Computed values

AlHf4N3 in No. 194 was studied in DFT (r2SCAN) (remark: metallic, and in good metals electrons carry most of the heat), where its Wiedemann–Franz electronic thermal conductivity at 300 K equals 15 W m-1 K-1, its Pugh's ratio B/G equals 1.52, its longitudinal sound velocity vL equals 5.68 km/s, its sound velocity vT (shear mode) equals 3.37 km/s, its average speed of sound equals 3.73 km/s, its Debye temperature equals 465 K and its κL,min equals 1.2 W m-1 K-1.
Sc2ZrN2 in No. 71 was studied in DFT (r2SCAN) (remark: metallic, and in good metals electrons carry most of the heat), where its Wiedemann–Franz electronic thermal conductivity at 300 K equals 26 W m-1 K-1, its Pugh's ratio B/G equals 1.50, its longitudinal sound velocity vL equals 7.92 km/s, its sound velocity vT (shear mode) equals 4.71 km/s, its average speed of sound equals 5.21 km/s, its Debye temperature equals 641 K and its κL,min equals 1.6 W m-1 K-1.
Within DFT (r2SCAN), Sr2PdCu in P21/m (remark: metallic, and in good metals electrons carry most of the heat) is found to have a Wiedemann–Franz electronic thermal conductivity at 300 K of 55 W m-1 K-1, a Pugh's ratio B/G of 1.86, a longitudinal sound velocity vL of 3.42 km/s, a sound velocity vT (shear mode) of 1.91 km/s, an average speed of sound of 2.13 km/s, a Debye temperature of 209 K and a κL,min of 0.44 W m-1 K-1.
Ti5CN4 in No. 166 was studied in DFT (r2SCAN) (remark: metallic, and in good metals electrons carry most of the heat), where its Wiedemann–Franz electronic thermal conductivity at 300 K equals 38 W m-1 K-1, its Pugh's ratio B/G equals 1.41, its longitudinal sound velocity vL equals 10.3 km/s, its sound velocity vT (shear mode) equals 6.21 km/s, its average speed of sound equals 6.87 km/s, its Debye temperature equals 962 K and its κL,min equals 2.8 W m-1 K-1.
Ta2CoAl3 in R-3m was studied in DFT (r2SCAN) (remark: metallic, and in good metals electrons carry most of the heat), where its Wiedemann–Franz electronic thermal conductivity at 300 K equals 18 W m-1 K-1, its Pugh's ratio B/G equals 1.37, its longitudinal sound velocity vL equals 6.11 km/s, its sound velocity vT (shear mode) equals 3.72 km/s, its average speed of sound equals 4.11 km/s, its Debye temperature equals 500 K and its κL,min equals 1.3 W m-1 K-1.
HfZrAg in I4mm was studied in DFT (r2SCAN) (remark: metallic, and in good metals electrons carry most of the heat), where its Wiedemann–Franz electronic thermal conductivity at 300 K equals 35 W m-1 K-1, its Pugh's ratio B/G equals 2.27, its longitudinal sound velocity vL equals 4.24 km/s, its sound velocity vT (shear mode) equals 2.24 km/s, its average speed of sound equals 2.50 km/s, its Debye temperature equals 270 K and its κL,min equals 0.64 W m-1 K-1.
Within DFT (r2SCAN), TaNb in No. 65 (remark: metallic, and in good metals electrons carry most of the heat) is found to have a Wiedemann–Franz electronic thermal conductivity at 300 K of 41 W m-1 K-1, a Pugh's ratio B/G of 3.84, a longitudinal sound velocity vL of 4.49 km/s, a sound velocity vT (shear mode) of 1.97 km/s, an average speed of sound of 2.23 km/s, a Debye temperature of 253 K and a κL,min of 0.68 W m-1 K-1. In the lab, TaNb (alloy, Im-3m) shows a Debye temperature of 239 K (calorimetric, T³ term of normal-state heat capacity).
Within DFT (r2SCAN), Sc3Rh2In3 in No. 189 (remark: metallic, and in good metals electrons carry most of the heat) is found to have a Wiedemann–Franz electronic thermal conductivity at 300 K of 28 W m-1 K-1, a Pugh's ratio B/G of 2.36, a longitudinal sound velocity vL of 4.66 km/s, a sound velocity vT (shear mode) of 2.43 km/s, an average speed of sound of 2.71 km/s, a Debye temperature of 299 K and a κL,min of 0.72 W m-1 K-1.
NdRh3C in No. 221 was studied in DFT (r2SCAN) (remark: metallic, and in good metals electrons carry most of the heat), where its Wiedemann–Franz electronic thermal conductivity at 300 K equals 31 W m-1 K-1, its Pugh's ratio B/G equals 2.86, its longitudinal sound velocity vL equals 5.34 km/s, its sound velocity vT (shear mode) equals 2.61 km/s, its average speed of sound equals 2.93 km/s, its Debye temperature equals 355 K and its κL,min equals 0.97 W m-1 K-1.
SrPtIn2 in Cmcm was studied in DFT (r2SCAN) (remark: metallic, and in good metals electrons carry most of the heat), where its Wiedemann–Franz electronic thermal conductivity at 300 K equals 34 W m-1 K-1, its Pugh's ratio B/G equals 1.98, its longitudinal sound velocity vL equals 3.40 km/s, its sound velocity vT (shear mode) equals 1.87 km/s, its average speed of sound equals 2.08 km/s, its Debye temperature equals 213 K and its κL,min equals 0.47 W m-1 K-1.
W2Si in No. 140 was studied in DFT (r2SCAN) (remark: metallic, and in good metals electrons carry most of the heat), where its Wiedemann–Franz electronic thermal conductivity at 300 K equals 32 W m-1 K-1, its Pugh's ratio B/G equals 2.04, its longitudinal sound velocity vL equals 5.70 km/s, its sound velocity vT (shear mode) equals 3.11 km/s, its average speed of sound equals 3.47 km/s, its Debye temperature equals 424 K and its κL,min equals 1.1 W m-1 K-1.
HfZrSn in P4/nmm was studied in DFT (r2SCAN) (remark: metallic, and in good metals electrons carry most of the heat), where its Wiedemann–Franz electronic thermal conductivity at 300 K equals 17 W m-1 K-1, its Pugh's ratio B/G equals 2.88, its longitudinal sound velocity vL equals 4.11 km/s, its sound velocity vT (shear mode) equals 2.00 km/s, its average speed of sound equals 2.25 km/s, its Debye temperature equals 236 K and its κL,min equals 0.56 W m-1 K-1.
Hf2GaN in No. 194 was studied in DFT (r2SCAN) (remark: metallic, and in good metals electrons carry most of the heat), where its Wiedemann–Franz electronic thermal conductivity at 300 K equals 33 W m-1 K-1, its Pugh's ratio B/G equals 1.54, its longitudinal sound velocity vL equals 5.19 km/s, its sound velocity vT (shear mode) equals 3.06 km/s, its average speed of sound equals 3.40 km/s, its Debye temperature equals 407 K and its κL,min equals 1.0 W m-1 K-1.
Within DFT (r2SCAN), PdPt2 in No. 139 (remark: metallic, and in good metals electrons carry most of the heat) is found to have a Wiedemann–Franz electronic thermal conductivity at 300 K of 67 W m-1 K-1, a Pugh's ratio B/G of 3.87, a longitudinal sound velocity vL of 4.16 km/s, a sound velocity vT (shear mode) of 1.82 km/s, an average speed of sound of 2.06 km/s, a Debye temperature of 248 K and a κL,min of 0.71 W m-1 K-1.
Sc4Ni2In5 in P2/m was studied in DFT (r2SCAN) (remark: metallic, and in good metals electrons carry most of the heat), where its Wiedemann–Franz electronic thermal conductivity at 300 K equals 23 W m-1 K-1, its Pugh's ratio B/G equals 1.77, its longitudinal sound velocity vL equals 4.62 km/s, its sound velocity vT (shear mode) equals 2.62 km/s, its average speed of sound equals 2.91 km/s, its Debye temperature equals 318 K and its κL,min equals 0.74 W m-1 K-1.
Ti6Ni7Al16 in Fm-3m was studied in DFT (r2SCAN) (remark: metallic, and in good metals electrons carry most of the heat), where its Wiedemann–Franz electronic thermal conductivity at 300 K equals 12 W m-1 K-1, its Pugh's ratio B/G equals 1.39, its longitudinal sound velocity vL equals 7.79 km/s, its sound velocity vT (shear mode) equals 4.72 km/s, its average speed of sound equals 5.21 km/s, its Debye temperature equals 645 K and its κL,min equals 1.7 W m-1 K-1.
Within DFT (r2SCAN), fluorite-type AuGa2 (remark: metallic, and in good metals electrons carry most of the heat) is found to have a Wiedemann–Franz electronic thermal conductivity at 300 K of 71 W m-1 K-1, a Pugh's ratio B/G of 4.67, a longitudinal sound velocity vL of 3.40 km/s, a sound velocity vT (shear mode) of 1.39 km/s, an average speed of sound of 1.57 km/s, a Debye temperature of 176 K and a κL,min of 0.48 W m-1 K-1. Experiment gives it a Debye temperature of 192 K (CaF2 type, calorimetric, from 1.4-4.2 K heat capacity, low-temperature calorimetry).
Fe6Ge2B in P-62m was studied in DFT (r2SCAN) (remark: metallic, and in good metals electrons carry most of the heat), where its carrier thermal conductivity LσT at 300 K calculated with PBEsol equals 32 W m-1 K-1, its Pugh's ratio B/G equals 2.12, its longitudinal sound velocity vL equals 6.09 km/s, its sound velocity vT (shear mode) equals 3.28 km/s, its average speed of sound equals 3.66 km/s, its Debye temperature equals 485 K and its κL,min equals 1.4 W m-1 K-1.
Within DFT (r2SCAN), DyMgSn in No. 139 (remark: metallic, and in good metals electrons carry most of the heat) is found to have a Wiedemann–Franz electronic thermal conductivity at 300 K of 29 W m-1 K-1, a Pugh's ratio B/G of 1.46, a longitudinal sound velocity vL of 4.23 km/s, a sound velocity vT (shear mode) of 2.53 km/s, an average speed of sound of 2.80 km/s, a Debye temperature of 284 K and a κL,min of 0.60 W m-1 K-1.
PtAuAl4 in No. 123 was studied in DFT (r2SCAN) (remark: metallic, and in good metals electrons carry most of the heat), where its Wiedemann–Franz electronic thermal conductivity at 300 K equals 110 W m-1 K-1, its Pugh's ratio B/G equals 3.00, its longitudinal sound velocity vL equals 4.85 km/s, its sound velocity vT (shear mode) equals 2.33 km/s, its average speed of sound equals 2.62 km/s, its Debye temperature equals 300 K and its κL,min equals 0.78 W m-1 K-1.
Within DFT (r2SCAN), YPt3P in No. 99 (remark: metallic, and in good metals electrons carry most of the heat) is found to have a Wiedemann–Franz electronic thermal conductivity at 300 K of 23 W m-1 K-1, a Pugh's ratio B/G of 2.56, a longitudinal sound velocity vL of 4.55 km/s, a sound velocity vT (shear mode) of 2.31 km/s, an average speed of sound of 2.58 km/s, a Debye temperature of 297 K and a κL,min of 0.76 W m-1 K-1.
Within DFT (r2SCAN), ErZnGa in No. 186 (remark: metallic, and in good metals electrons carry most of the heat) is found to have a Wiedemann–Franz electronic thermal conductivity at 300 K of 43 W m-1 K-1, a Pugh's ratio B/G of 1.25, a longitudinal sound velocity vL of 4.49 km/s, a sound velocity vT (shear mode) of 2.79 km/s, an average speed of sound of 3.08 km/s, a Debye temperature of 342 K and a κL,min of 0.78 W m-1 K-1.
LaCu2Zn3 in No. 191 was studied in DFT (r2SCAN) (remark: metallic, and in good metals electrons carry most of the heat), where its Wiedemann–Franz electronic thermal conductivity at 300 K equals 39 W m-1 K-1, its Pugh's ratio B/G equals 2.13, its longitudinal sound velocity vL equals 4.46 km/s, its sound velocity vT (shear mode) equals 2.40 km/s, its average speed of sound equals 2.68 km/s, its Debye temperature equals 311 K and its κL,min equals 0.78 W m-1 K-1.
PtTe2 in P-3m1 was studied in r2SCAN+rVV10 (remark: metallic, and in good metals electrons carry most of the heat), where its electronic part of the thermal conductivity (WF law, r2SCAN, 300 K) equals 22 W m-1 K-1, its Pugh's ratio B/G equals 1.62, its longitudinal sound velocity vL equals 3.24 km/s, its sound velocity vT (shear mode) equals 1.89 km/s, its average speed of sound equals 2.09 km/s, its Debye temperature equals 213 K and its κL,min equals 0.46 W m-1 K-1.
Within DFT (r2SCAN), MgZr2Au in No. 99 (remark: metallic, and in good metals electrons carry most of the heat) is found to have a Wiedemann–Franz electronic thermal conductivity at 300 K of 33 W m-1 K-1, a Pugh's ratio B/G of 1.95, a longitudinal sound velocity vL of 4.22 km/s, a sound velocity vT (shear mode) of 2.33 km/s, an average speed of sound of 2.60 km/s, a Debye temperature of 280 K and a κL,min of 0.65 W m-1 K-1.
Within DFT (r2SCAN), Sc2InS in No. 160 (remark: metallic, and in good metals electrons carry most of the heat) is found to have a Wiedemann–Franz electronic thermal conductivity at 300 K of 22 W m-1 K-1, a Pugh's ratio B/G of 1.66, a longitudinal sound velocity vL of 5.53 km/s, a sound velocity vT (shear mode) of 3.20 km/s, an average speed of sound of 3.55 km/s, a Debye temperature of 383 K and a κL,min of 0.87 W m-1 K-1.
Sc3Hf4N8 in No. 12 was studied in DFT (r2SCAN) (remark: metallic, and in good metals electrons carry most of the heat), where its Wiedemann–Franz electronic thermal conductivity at 300 K equals 34 W m-1 K-1, its Pugh's ratio B/G equals 1.31, its longitudinal sound velocity vL equals 7.12 km/s, its sound velocity vT (shear mode) equals 4.38 km/s, its average speed of sound equals 4.84 km/s, its Debye temperature equals 627 K and its κL,min equals 1.7 W m-1 K-1.
LaIrAsO in No. 129 was studied in DFT (r2SCAN) (remark: metallic, and in good metals electrons carry most of the heat), where its Wiedemann–Franz electronic thermal conductivity at 300 K equals 12 W m-1 K-1, its Pugh's ratio B/G equals 1.88, its longitudinal sound velocity vL equals 4.46 km/s, its sound velocity vT (shear mode) equals 2.49 km/s, its average speed of sound equals 2.77 km/s, its Debye temperature equals 314 K and its κL,min equals 0.76 W m-1 K-1.
Within DFT (r2SCAN), WMoRhPt in No. 47 (remark: metallic, and in good metals electrons carry most of the heat) is found to have a Wiedemann–Franz electronic thermal conductivity at 300 K of 46 W m-1 K-1, a Pugh's ratio B/G of 1.85, a longitudinal sound velocity vL of 5.72 km/s, a sound velocity vT (shear mode) of 3.21 km/s, an average speed of sound of 3.57 km/s, a Debye temperature of 433 K and a κL,min of 1.1 W m-1 K-1.
Within DFT (r2SCAN), Cu4AuAl in No. 12 (remark: metallic, and in good metals electrons carry most of the heat) is found to have a Wiedemann–Franz electronic thermal conductivity at 300 K of 150 W m-1 K-1, a Pugh's ratio B/G of 3.72, a longitudinal sound velocity vL of 4.53 km/s, a sound velocity vT (shear mode) of 2.02 km/s, an average speed of sound of 2.27 km/s, a Debye temperature of 288 K and a κL,min of 0.86 W m-1 K-1.
Within DFT (r2SCAN), Mg4SnSb in No. 123 (remark: metallic, and in good metals electrons carry most of the heat) is found to have a carrier thermal conductivity LσT at 300 K calculated with PBEsol of 30 W m-1 K-1, a Pugh's ratio B/G of 8.12, a longitudinal sound velocity vL of 3.67 km/s, a sound velocity vT (shear mode) of 1.19 km/s, an average speed of sound of 1.36 km/s, a Debye temperature of 136 K and a κL,min of 0.38 W m-1 K-1.
LaMgAg2 in R-3m was studied in DFT (r2SCAN) (remark: metallic, and in good metals electrons carry most of the heat), where its Wiedemann–Franz electronic thermal conductivity at 300 K equals 26 W m-1 K-1, its Pugh's ratio B/G equals 2.69, its longitudinal sound velocity vL equals 3.57 km/s, its sound velocity vT (shear mode) equals 1.78 km/s, its average speed of sound equals 2.00 km/s, its Debye temperature equals 206 K and its κL,min equals 0.48 W m-1 K-1.